[PET-MAD-S 1.6 (machine-learned potential)] B2FeNi [Pmn2_1], (100) surface plane, d_slab = 7.7 Å: surface energy = 3.07 J/m2
[PET-MAD-S 1.6 (machine-learned potential)] Al4As5Ga [Cm], silicon replacing arsenic (Si_As) (next to 3 Al and 1 Ga), 1/15 substitution: substitution energy = 1.91 eV
[r²SCAN] Cd3ZnS4 [P-43m]: lattice constant a = 5.756 Å
[PET-OMat-S+D3(BJ) (machine-learned potential)] Zn6P3Br2Cl [P31m]: formation energy = -0.44 eV/atom
[r²SCAN] MgZn4O5 [Cm], N substituting for O (site 5 of 5), 6.67% N (remark: doubtful): computed widest gap near the Fermi level = 1.245 eV, computed gap between filled and empty levels = 0.000 eV; vs lab value: Mg0.2Zn0.8O (wurtzite, P63mc): band gap = 3.58 eV (film, 300 K, UV-Vis transmittance and reflectance)
[PBE] B31 manganese phosphide, (001) surface plane, d_slab = 11.7 Å: density of states within about 0.2 eV of the Fermi level = 0.549 states/eV per atom, spin polarisation near the Fermi level = -35.23 %, largest spin moment on one atom = 2.266 μB
[r²SCAN+rVV10] Al5As2P3 [R3m], tin replacing arsenic (Sn_As) (site 1 of 2), 1/6 substitution (remark: doubtful: it includes the strain energy of another functional's geometry): substitution energy = 2.91 eV
[PET-OMat-S (machine-learned potential)] Al6CuPt [P4/mmm]: energy of mixing from CuAl3 and PtAl3 in the Pm-3m structure = 6.598 meV/atom
[LDA] Mg3Sc [Imm2] (remark: doubtful: it includes the strain energy of another functional's geometry): energy of mixing from Sc and Mg in the P63/mmc structure = 21.82 meV/atom
[LAK] CdHgTe2 [R3m], (11-20) surface plane, d_slab = 6.9 Å: electron affinity = 3.85 eV
[HSE06+D3(BJ)] 4H-tin disulfide, 2D sheet, 1 monolayer: computed band gap = 2.41 eV; vs lab value: bulk SnS2 (4-layer polytype, P63mc): band gap = 2.22 eV (optical absorption)
[PBEsol] C3NTi4 [R-3m], neutral carbon vacancy (V_C) (site 1 of 2), supercell size: 32 atoms, reference: pure elements: formation energy = 1.06 eV